Formula	Symmetry	Theory	Computed direct gap Eg,dir [eV]	expt.
ordered Cd0.25Zn0.75Se	Amm2	PBEsol	0.855	Cd0.25Zn0.75Se (alloy, F-43m): band gap = 2.46 eV (film, 15 K, photoluminescence)